With r²SCAN+rVV10, we obtain for monoclinic Ca4 I12 K1 Na1 Rb2 in C2/m, No. 12 a magnetization M of 0.0 Bohr magnetons per atom. Calculations on a (111) slab of monoclinic C4 Eu3 Ir1 in C2/m, No. 12 with r²SCAN+rVV10 yield an E$_{vac}$ − E$_F$ of 2.9 eV. With r²SCAN, we obtain for tetragonal Np1 O1 Te1 in P4/nmm, No. 129 (remark: the magnetic order is undecided) a max. atomic moment of 2.83 μ_B, a saturation magnetization of 0.00 T and an abs(P(E$_F$)) of 0.00 %. With r²SCAN, we obtain for monoclinic Na2 O2 Se2 Zn3 in C2/c, No. 15 a magnetization M of 0.0 Bohr magnetons per atom. Calculations on orthorhombic CaUO$_4$ (calcium uranate) in Cmmm, No. 65 with r²SCAN yield a magnetization M of 0.0 Bohr magnetons per atom. With RPBE, we obtain for the (111) surface of CaPt12Zn3 in Im-3m an E$_{ads}$(H) from RPBE of -0.56 eV, a DFT-RPBE OH adsorption energy of -0.07 eV and a RPBE adsorption energy of H relative to that of OH of -0.49 eV. Calculations on a (10$\bar{1}$4) slab of rhombohedral Ag3 Ga4 O8 in R$\bar{3}$m, No. 166 with r²SCAN yield a specific surface energy of 1.0 J m⁻². Calculations on a (110) slab of tetragonal Al3 Be2 Li3 S10 Zn2 in I$\bar{4}$2d, No. 122 with r²SCAN yield an ionization potential of 6.5 eV. With an estimate of Ce³⁺'s light (PBEsol ΔSCF and a learned potential's force constants), we obtain for CaLaAlGeN4 in P21 an estimated Stokes shift for trivalent cerium of 0.19 eV and an est. emission FWHM per band (Ce³⁺ doublet, 300 K) of 185 meV. Calculations on Y4As2Se3 in P-3m1 with HSE06 yield a calculated smallest valence-to-conduction band separation at the same k-point of 2.00 eV and a calculated band gap including spin-orbit coupling of 1.08 eV. With r²SCAN, we obtain for La2MgZrO6 in P21/c an electronic contribution to the dielectric constant of 4.39, a min. optical phonon freq. (Γ point) of 87 cm^-1 and a wavenumber of the highest vibrational mode at the Brillouin zone center with TO–LO splitting of 680 cm^-1. Calculations on the (111) surface of chalcopyrite BeSnAs2 in I-42d with r²SCAN (remark: may be polar) yield a specific surface energy of 0.9 J m⁻². Calculations on orthorhombic Bi1 Pd1 Ta6 in Cmcm, No. 63 with PBEsol yield a density of 15.13 g/cm³, a decomposition energy (negative if stable) of 88 meV/atom and a DOS at the Fermi level of 0.81 per eV per atom. Calculations on KLiCuTaS4 in Ama2 with r²SCAN yield a formation energy from the elements of -1.2 eV per atom. With r²SCAN+rVV10, we obtain for tetragonal Cs1 Ge2 Hf2 S2 in I4/mmm, No. 139 a formation energy from the elements of -1.1 eV per atom. With r²SCAN, we obtain for a (10$\bar{1}$) slab of monoclinic Be1 Li2 Pd2 in Pm, No. 6 a specific surface energy of 0.9 J m⁻². Calculations on TiHg in P4/nmm with r²SCAN yield a bulk modulus B of 94 GPa. Calculations on a (110) slab of zinc-blende GeSi (slab: large) with the study of adsorption in HSE06 (starting from r²SCAN's structures) yield a CO adsorption energy (HSE06) of -0.88 eV. With r²SCAN, we obtain for Ca3MgO4 in Pm-3m a magnetization M of 0.0 Bohr magnetons per atom. Calculations on triclinic Ba2 F7 H1 Mo2 O5 in P$\bar{1}$, No. 2 with r²SCAN yield a modulus of rigidity (G) of 23 GPa and a Young's modulus E of 58 GPa. With an estimate of Ce³⁺'s light (PBEsol ΔSCF and a learned potential's force constants, scaled to measurement), we obtain for tetragonal Ca1 O2 Sr1 in P4/mmm, No. 123 an estimated Ce³⁺ 5d→4f emission energy of 2.23 eV. With PBEsol ΔSCF, scaled to measurement, we obtain for monoclinic Ba1 Li1 Mg1 N3 Si1 in C2/m, No. 12 an estimated lowest 4f→5d absorption energy of Ce³⁺ of 2.87 eV. With r²SCAN, we obtain for RbHf5N6 in P-6m2 a bulk modulus B of 189 GPa. With r²SCAN+rVV10, we obtain for Cs12(HF)(SH)6(SeH)4Te in Pm a bulk modulus B of 16 GPa. With HSE06, we obtain for monoclinic B1 La23 O48 Sr1 V7 in Pm, No. 6 a formation energy from the elements of -3.3 eV per atom. With r²SCAN, we obtain for a (0001) slab of trigonal Ag2 Ca4 Na1 Te6 in P$\bar{3}$m1, No. 164 an E$_{vac}$ − E$_F$ of 4.0 eV. Calculations on monoclinic Cs1 In1 La4 Te4 in P2/m, No. 10 with r²SCAN+rVV10 yield an average volume per atom of 38 Å^3/atom. Calculations on cubic As4 Ge1 Se8 in F$\bar{4}$3m, No. 216 with r²SCAN+rVV10 yield a density of 5.05 g/cm³, a decomposition energy (negative if stable) of 47 meV/atom and a cohesive energy of the solid of 3.04 eV per atom. Calculations on Y3NiAl3TiO12 in Ia-3 with r²SCAN yield an average volume per atom of 11 Å^3/atom. With r²SCAN, we obtain for orthorhombic Ca2 Ge3 Pd2 in Cmcm, No. 63 a bulk modulus B of 87 GPa. With r²SCAN, we obtain for a (131) slab of monoclinic As4 O1 S1 Sn6 in Cm, No. 8 a specific surface energy of 0.3 J m⁻². Calculations on monoclinic Ba1 Be1 F4 O2 Si1 in P2$_1$, No. 4 with r²SCAN yield an average volume per atom of 14 Å^3/atom.